Task: estimate the DFT (r2SCAN) result for YB(0001) in R-3m (remark: on (0001), nearest to Y).
Answer: H$_{2}$ dissociation barrier starting from the gas-phase molecule at the r2SCAN level 0.11 eV and E$_{TS}$(H$_{2}$ dissociation, r²SCAN) 0.11 eV

Task: estimate the r2SCAN+rVV10 result for Na$_{3}$HI$_{2}$ in Cmcm (without spin polarization).
Answer: volume per atom 28.2 A^3/atom

Q: What does evGW0 from r2SCAN give for CdCl2 in R-3m?
A: The minimum vertical QP gap in eigenvalue-only self-consistent GW with fixed W (evGW0) is 6.41 eV.
When CdCl2 (R-3m) is measured, the band gap is 6.4 eV (single crystal, near-normal-incidence reflectance).

Q: What does a calculation of effective masses (r2SCAN on HSE06's structure, without spin-orbit coupling) give for ZrPb$_{2}$O$_{4}$ in P4$_{2}$/mbc?
A: The separation ΔE between the top valence band and the next lower band at the hole band edge is 0.10 eV.